TiNb2Pt [No. 131]; HSE; calculated band gap: 0.0 eV
Ca3AuAl3Si2 [No. 189], lattice fixed to that of Ca3NiAl3Si2; HSE; calculated band gap: 0.0 eV
SnGeO4 [Cmmm], -1.5% biaxial strain in the (001) plane; B1WC; calculated band gap: 2.8 eV
AgCuAl2O4 [No. 187], (0001)-plane biaxial strain: +1%; HSE; calculated band gap: 2.5 eV
NbZr2TiN4 [No. 25]; rev-vdW-DF2; calculated band gap: 0.0 eV
Cd4SO3 [P63mc]; HSE; calculated band gap: 1.3 eV
HfSnS2Se2 [No. 164], (0001)-plane biaxial strain: -0.5%; PBE0; calculated band gap: 1.4 eV
Zn4RhCu [No. 139]; HSE; calculated band gap: 0.0 eV
CaF2-type CrO2; HSE; calculated band gap: 1.4 eV
ordered In0.75Ga0.25Te0.5S0.5 [No. 8]; GW (G₀W₀@HSE06); calculated band gap: 1.6 eV
3R-MoSSe [R3m]; r²SCAN+D3(BJ); calculated band gap: 0.9 eV; vs expt.: MoSSe (P3m1): band gap = 1.96 eV (film, 1 layer, 13 K, scanning tunnelling spectroscopy)
BeAg2SnS4 [I-4]; HSE; calculated band gap: 2.1 eV
HfNb2 [No. 65], lattice fixed to that of TaNb2; LDA; calculated band gap: 0.0 eV
AuZn2Al6 [No. 189], lattice fixed to that of NiZn2Al6; GGA-PBEsol; calculated band gap: 0.0 eV
wurtzite CdO; LMBJ; calculated band gap: 1.8 eV; vs expt.: CdO (rock-salt, Fm-3m): band gap = 0.8 eV (298 K, indirect)
MgZn2STeSe [No. 5]; HSE; calculated band gap: 2.5 eV
MgHgCdS3 [Imm2], on the lattice of MgHgZnS3; GGA-PBEsol; calculated band gap: 1.1 eV
BaSbO3 [R-3]; evGW@r²SCAN; calculated band gap: 1.8 eV; vs expt.: BaSbO3 (breathing-distorted cubic perovskite, Fm-3m): smallest direct gap = 2.54 eV (powder, 300 K, diffuse reflectance spectroscopy)
TaW2MoP4 [No. 5]; HSE; calculated band gap: 0.0 eV
AgZr6Sn [No. 187]; HSE; calculated band gap: 0.0 eV
ilmenite-type LiNbO3 [No. 148]; LAK; calculated band gap: 4.6 eV; vs expt.: LiNbO3 (trigonal, R3c): band gap = 4.2 eV (single crystal)
YBS3 [No. 12]; optB88-vdW; calculated band gap: 1.5 eV
N2O [No. 62], at 4 GPa; evGW0@PBEsol; calculated band gap: 10.3 eV
SrSb2SnO6 [No. 146], at 4 GPa; WC; calculated band gap: 2.3 eV
Cu2ZrP2 [P-3m1]; GGA-PBEsol; calculated band gap: 0.0 eV
Ba2AgAuSb2 [Pc], +1% uniaxial strain along [100], other dimensions held; HSE; calculated band gap: 0.3 eV
Sn2TiSe4Te2 [No. 12]; r²SCAN+D3(BJ); calculated band gap: 0.0 eV
SrAl2S4 [I422], +1.6% biaxial strain in the (110) plane, other dimensions held; HSE; calculated band gap: 4.8 eV
CdS [No. 136]; DD-r²SCANH+SOC; calculated band gap: 2.9 eV; vs expt.: CdS (hexagonal, P63mc): band gap = 2.42 eV
PbHg3S2Te2 [No. 160]; r²SCAN; calculated band gap: 0.0 eV
RbTlCuAuI4 [No. 5], +0.5% uniaxial strain parallel to [100]; HSE; calculated band gap: 3.7 eV
CsRbK2OI2 [No. 107]; PBEsol0; calculated band gap: 3.2 eV